DFT results

fergusonite LuNbO4 (space group C2/c), +2% uniaxial strain along [010] by r2SCAN+SOC → atomic volume 12.0 A^3/atom
SnHfO4 (space group Cc, No. 9) by LDA → atomic volume 28.8 A^3/atom
BaSrCu3O5 (space group C2/m, No. 12), C2/m configuration, 80% heteroatomic pairs by r2SCAN → atomic volume 14.1 A^3/atom
Ti8Cr (space group I4/mmm, No. 139) by r2SCAN+rVV10 → atomic volume 16.4 A^3/atom
Bi2SeTe2 (space group R3m) by rev-vdW-DF2 → atomic volume 32.7 A^3/atom
TiW2CrN4 (space group P3m1, No. 156), ε_biax = -1.2% in the (0001) plane by r2SCAN → atomic volume 9.4 A^3/atom
rhombohedral KNbO3 (space group R3m), -3% biaxial strain in the (11-20) plane by LDA → atomic volume 12.0 A^3/atom; vs measured: unstrained KNbO3 (P4mm): volume 12.98 Å³/atom (diffraction)
HfPo (space group P63/mmc) by N12 → atomic volume 24.7 A^3/atom; vs measured: volume 23.95 Å³/atom (diffraction)
V8W (space group I4/mmm, No. 139) by PBEsol → atomic volume 13.2 A^3/atom
La6O6SeS2 (space group P-31m, No. 162) by r2SCAN → atomic volume 20.1 A^3/atom
thiourea phase I (CH4N2S) by HSE06+D3 → atomic volume 10.9 A^3/atom
Ca2RhZnO6 (space group C2/m), at 5 GPa by r2SCAN → atomic volume 11.2 A^3/atom
Sb4SeS2 (space group R-3m, No. 166) by vdW-DF3-opt1 → atomic volume 26.3 A^3/atom
Hf7SiC2N2 (space group Pmm2, No. 25) by r2SCAN → atomic volume 15.5 A^3/atom
CaTiIrAl (space group P4/nmm), -0.5% biaxial strain in the (110) plane by PET-OMat-S (machine-learned potential) → atomic volume 17.4 A^3/atom
BiO2 (space group C2/c, No. 15), ε_biax = +3% in the (001) plane by PET-MAD-S 1.6 (machine-learned potential) → atomic volume 14.7 A^3/atom; vs measured: unstrained BiO2 (C2/c): volume 13.98 Å³/atom (diffraction)